Simulation summary

DFT-PBE run on CuPt-ordered InGaAs2 in R3m, +4.5% biaxial strain in the (0001) plane finished: average volume per atom = 29 Å^3/atom
DFT-PBEsol run on LiBaP in P6̄2m, hexagonal, under biaxial strain of +1.6% in the (0001) plane finished: total energy per atom referenced to zero strain = 2.302 meV per atom, direction-averaged in-plane stress σip (positive for tension) = 0.911 GPa
HSE06@PBE run on Ge5SiN8 in F-43m finished: calculated smallest direct gap = 3.039 eV
DFT-r2SCAN run on rock-salt BaTe in Fm-3m, -1.2% uniaxial strain along [001] finished: total energy per atom referenced to zero strain = 1.509 meV per atom, tension-positive uniaxial stress = -0.916 GPa
DFT-PBE run on WSi₂ in Fm3̄m, cubic finished: DOS within ~0.2 eV of EF = 0.831 states/eV per atom, E − E(MoSi₂-type) = 859.7 meV per atom
SevenNet-0 (machine-learned potential) run on Mo₄GaCP₂ in P3̄m1, trigonal finished: Hill shear modulus = 51.77 GPa, E_Hill = 144.8 GPa, elastic constant C11 = 286.2 GPa, elastic constant C12 = 204.1 GPa, elastic constant C13 = 207.5 GPa, elastic constant C33 = 351.5 GPa
revPBE run on wurtz-stannite Li₂CdSnS₄, under biaxial strain of +3% in the (010) plane finished: calculated smallest direct gap = 1.913 eV [expt.: unstrained Li2CdSnS4 (orthorhombic, Pmn21): band gap 3.26 eV]
AM05 run on antifluorite Li₂S in Fm3̄m, cubic, +2% biaxial strain in (001), no Poisson relaxation (remark: without LO-TO splitting) finished: highest phonon wavenumber at q = 0 (without LO–TO splitting) = 370 1/cm [expt.: unstrained Li2S (Fm-3m): highest zone-centre phonon 373 cm⁻¹ (powder, Raman spectroscopy)]
DFT (LDA) run on AlB₂As₃ in Cmc2₁, orthorhombic, pressure: 16 GPa finished: DOS within ~0.4 eV of EF = 0.053 states/eV per atom
PET-OMAD-S+D3(BJ) (machine-learned potential) run on CdBe3SSe3 in R3m (remark: without LO-TO splitting) finished: highest phonon wavenumber at q = 0 (without LO–TO splitting) = 547 1/cm
PBE+D3(BJ) run on ordered TiNCl₀.₅Br₀.₅ in Pmm2, orthorhombic, +1.5% biaxial strain in (001), no Poisson relaxation finished: total energy per atom referenced to zero strain = 5.680 meV per atom, direction-averaged in-plane stress σip (positive for tension) = 3.538 GPa
rev-vdW-DF2 run on GeBiGaTe₄, two-dimensional structure, in the unit cell of GeBiSbTe₄ finished: DOS within ~0.2 eV of EF = 0.326 states/eV per atom
vdW-DF run on Fe₆CoNi in Amm2, orthorhombic, +1% biaxial strain in (001), no Poisson relaxation finished: DOS within ~0.2 eV of EF = 0.905 states/eV per atom, degree of spin polarisation around EF = -46.74 %, maximum spin magnetic moment on a single atom = 2.571 Bohr magnetons
PET-OMat-S (machine-learned potential) run on TaWTi in P3m1, trigonal finished: elastic constant C11 = 132.7 GPa, elastic constant C12 = 147.6 GPa, elastic constant C13 = 151.2 GPa, elastic constant C33 = 221.8 GPa, elastic constant C44 = -88.75 GPa
DFT-PBEsol run on Sc₅GaN₆ in P6̄m2, hexagonal finished: K0 = 171 GPa
DFT-r2SCAN run on ordered Ta₀.₇₅Nb₀.₂₅N in P3m1, trigonal finished: average volume per atom = 13 Å^3/atom
PET-OMAD-S (machine-learned potential) run on Sc₂YN₃ in C2/m, monoclinic finished: Hill shear modulus = 141.7 GPa, E_Hill = 339.7 GPa, VRH Poisson's ratio = 0.198, polycrystalline longitudinal sound velocity = 8.667 km/s, vt (polycrystal) = 5.316 km/s, Debye characteristic temperature from elastic data = 759.2 K
DFT-PBE run on spinel CdIn₂O₄ in Fd3̄m, cubic, under biaxial strain of +0.75% in the (110) plane (remark: doubtful) finished: hole conductivity effective mass (directional harmonic mean) = 1.696 m_0
MACE-MPA-0 (machine-learned potential) run on ordered CuGa₀.₅In₀.₅O₂ in P3̄m1, trigonal finished: K0 = 129 GPa
DFT-PBEsol run on TaSbS5 in I4mm finished: average volume per atom = 33 Å^3/atom
GFN1-xTB (tight binding) run on InGa₃Al₂P₆ in R3, rhombohedral finished: Hill shear modulus = 36.41 GPa, E_Hill = 93.28 GPa, elastic constant C11 = 123.6 GPa, elastic constant C12 = 49.79 GPa, elastic constant C13 = 36.54 GPa, elastic constant C33 = 145.9 GPa
PET-OMat-S (machine-learned potential) run on ordered GaAl₀.₅In₀.₅O₃ in R3, rhombohedral, under biaxial strain of -3% in the (0001) plane finished: total energy per atom referenced to zero strain = 25.98 meV per atom, direction-averaged in-plane stress σip (positive for tension) = -13.64 GPa
mBJ run on YNbO₄ in P4̄m2, tetragonal (remark: doubtful) finished: conduction-band effective mass = 0.91 m_0
DFT-PBE run on InCuSn in I4/mmm, tetragonal finished: DOS within ~0.2 eV of EF = 0.354 states/eV per atom